Computed values

compound  space group  system  theory  result  measured
Ag2GeS3  Cc  +1% biaxial strain in the (010) plane  r2SCAN  volume 22.5 Å³/atom  unstrained Ag2GeS3 (Cmc21): volume 22.06 Å³/atom (diffraction)
MgBeSi2P4  No. 82  -  HSE06  calculated band gap 2.01 eV  -